compound; space group; system; expt.; functional; remark; result
Co1 Hf1 Si1; Pnma; -; -; GGA-PBE; -; formation energy -0.9 eV per atom
Ge1 Nb2 Si5 V1; I4mm; -; -; PW91; -; formation energy -0.3 eV per atom
CoCuAl5; Cm; +1% biaxial strain in the (010) plane; -; SCAN; -; density of states within about 0.2 eV of the Fermi level 0.416 states/eV per atom
Ni1 Ru1 Si2; P2₁; under biaxial strain of +0.8% in the (100) plane; -; PET-OMat-S (machine-learned potential); without LO-TO splitting; highest zone-center phonon frequency 427 cm⁻¹
Cu1 In1 Sn1; P3m1; lattice fixed to that of AgInSn; -; GGA-PBE; -; "density of states within about 0.2 eV of the Fermi level 0.482 states/eV per atom; mean Fermi velocity 9.205 10⁵ m/s"
S3 Se1 Zn4; P3m1; under biaxial strain of +0.5% in the (112̄0) plane; -; LDA; -; theoretical band gap 1.3 eV
Al2 N1 P1; R3m; uniaxial strain ∥ [0001]: -2.25%; -; PBE0; -; theoretical band gap 1.2 eV
C1 Si1; R3̄m; uniaxial strain ∥ [112̄0]: +1.6%; unstrained C1 Si1 (R3m): volume 10.33 Å³/atom (diffraction); AM05; -; volume 11 Å³ per atom